Simulation summary

CoTiCu2 (Pmmm, orthorhombic), on the lattice of CoNiCu2 by MS2 → magnetic moment 0.23 μ_B/atom
NiFe (P-6m2, hexagonal), -0.8% uniaxial strain along [1-100] by DFT-PBEsol → magnetic moment 1.56 μ_B/atom; vs measured: unstrained Fe0.5Ni0.5 (alloy, Fm-3m): saturation moment per atom = 1.65 μB (magnetisation)